Computed values

CdPbO₂, 2D sheet, in-plane εxx = εyy = +2%; SevenNet-0+D3(BJ) (machine-learned potential); E_strained − E_unstrained: 5.538 meV/atom; mean in-plane 2D stress (positive = tensile): 0.995 N/m
NaBiTe₂ (R3̄m); HSE; calculated E_gap: 1.56 eV
rocksalt LaAs; rSCAN; volume: 29.8 Å³/atom; vs expt.: volume = 28.72 Å³/atom (diffraction)
B2 CoAl (Pm-3m); revTPSS (remark: doubtful); avg. Fermi velocity vF: 2.932 10⁵ m/s
NbZr2O6 (Immm), -2.4% biaxial strain in the (001) plane, other dimensions held; LAK; near-Fermi-level density of states (DOS, window half-width ≈ 0.2 eV): 0.644 states/eV per atom; E_strained − E_unstrained: 25.48 meV/atom; half-trace of the in-plane stress tensor (compression negative): -15.36 GPa
TiO₂(B) (C2/m), +0.75% isotropic strain within the (100) plane; rigid-ion Morse (force field) (remark: doubtful: it relaxed to a cell whose proportions differ from the given one's by over 8%); volume: 12.3 Å³/atom; vs expt.: unstrained TiO2 (P42/mnm): volume = 10.38 Å³/atom (diffraction)
SbBr4 (Cmmm); PET-MAD-S 1.6 (machine-learned potential) (remark: doubtful: it includes the strain energy of another functional's geometry); formation energy: -0.67 eV per atom
wurtz-stannite MgCu₂SiSe₄, ε_[100] = -3%, uniaxial; PET-OMat-S (machine-learned potential); E_strained − E_unstrained: 4.220 meV/atom; uniaxial stress (tension positive): -1.983 GPa
Hf₂ZrTiO₈ (R3m), at 6 GPa; GGA-PBE; directional harmonic mean hole mass ⟨1/mh*⟩⁻¹: 0.721 m0
MgZnO2 (P-3m1), -2.4% uniaxial strain along [11-20]; r²SCAN; CBM effective mass: 0.35 m0
Ba₂RuPbO₆ (P4/mmm), ε_[100] = +1.2%, uniaxial; GGA-PBEsol; calculated E_gap: 0.00 eV
Ti3GeO8 (P3m1), -1% biaxial strain in the (11-20) plane; GGA-PBEsol (remark: doubtful); directional harmonic mean hole mass ⟨1/mh*⟩⁻¹: 1.348 m0
NaAgO (F-43m), -1% biaxial strain in the (001) plane; GGA-PBEsol; lowest zone-center optical phonon frequency (negative if imaginary): 124.4 cm^-1
B11 ZrAg (P4/nmm); GGA-PBEsol; lowest zone-center optical phonon frequency (negative if imaginary): 128.3 cm^-1
HfZrTi2Nb2N6 (P3m1), +2.4% biaxial strain in the (0001) plane, other dimensions held; GGA-PBEsol (remark: doubtful); E_strained − E_unstrained: 23.32 meV/atom
CoNiSi₄ (R3̄m); GGA-PBEsol; unit-cell parameter a: 3.769 Å; lattice parameter c: 18.51 Å; crystal density: 5.032 g/cm³; mean nearest-neighbour (NN) spacing: 2.291 Å
Pt₃TeSe₅ (P3m1), +4.5% isotropic strain within the (0001) plane; MS2 (remark: doubtful: the average over energy may be far from the value at the Fermi level itself, and can even change the other way); near-Fermi-level density of states (DOS, window half-width ≈ 0.2 eV): 0.253 states/eV per atom
Hf₂CN (R3̄m); PW91; calculated E_gap: 0.00 eV
WMoN2 (C2/m); MACE-MPA-0 (machine-learned potential); lowest zone-center optical phonon frequency (negative if imaginary): 114.2 cm^-1
RuIr₂Ni (P3m1); GGA-PBEsol; crystal density: 17.19 g/cm³; mean nearest-neighbour (NN) spacing: 2.565 Å; unit-cell parameter a: 2.689 Å; lattice parameter c: 8.394 Å; mean Ir-site bond distance (CN = 12): 2.673 Å
ordered Zr₀.₅Ti₀.₅Se₂ (P3̄m1), lattice fixed to that of ZrTiS₄; PBE+D3(BJ); bulk modulus B: 77 GPa
Th₂AlH₄ (I4/mcm); MACE-MPA-0 (machine-learned potential); elastic stiffness constant C44: 59.40 GPa; ν (Hill average): 0.248; longitudinal wave velocity of the polycrystalline aggregate: 4.530 km/s; vt (polycrystal): 2.622 km/s; Debye temperature ΘD from the average sound velocity: 363.6 K
hcp Pd (P6₃/mmc), +4.5% shear, axes [11̄00] and [0001]; GGA-PBEsol; mean nearest-neighbour (NN) spacing: 2.719 Å; minimum distance from Pd to its nearest neighbors: 2.719 Å; largest Pd–ligand distance in the first coordination shell: 2.838 Å
Al₃SbAs₂ (P3m1); HSE06@PBE; calculated E_gap: 1.16 eV
Ni₃Au₅ (P4mm); PET-OMat-S (machine-learned potential); elastic stiffness constant C44: 49.70 GPa
PbRuO3 (Pm-3m); SevenNet-0 (machine-learned potential); longitudinal wave velocity of the polycrystalline aggregate: 4.588 km/s; vt (polycrystal): 1.447 km/s; Debye temperature ΘD from the average sound velocity: 209.6 K
HfVSi (F4̄3m); GGA-PBE; crystal density: 7.322 g/cm³; mean nearest-neighbour (NN) spacing: 2.667 Å; unit-cell parameter a: 6.159 Å; mean V-site bond distance (CN = 8): 2.667 Å
KNbO3 (Pm-3m), +1% biaxial strain in the (001) plane; GGA-PBEsol; crystal density: 4.643 g/cm³; mean nearest-neighbour (NN) spacing: 2.165 Å; minimum distance from K to its nearest neighbors: 2.828 Å; largest K–ligand distance in the first coordination shell: 2.847 Å; strain perpendicular to the (001) plane: -0.347 %; vs expt.: unstrained KNbO3 (cubic perovskite, Pm-3m): density = 4.634 g/cm³ (calculated from crystal structure)
ordered Ta₀.₅Nb₀.₅P (Imm2), +1% isotropic strain within the (100) plane; rSCAN; calculated E_gap: 0.00 eV
KSb2NbO6 (P4mm); SevenNet-0+D3(BJ) (machine-learned potential); formation energy: -1.71 eV per atom
InP (R3̄m); PET-MAD-S 1.6 (machine-learned potential); formation energy: -0.28 eV per atom; vs expt.: InP (F-43m): formation enthalpy = -22.3 kcal/mol, or -0.484 eV/atom (298 K)
TiVO₄ (Cmmm); BLYP; formation energy: -2.87 eV per atom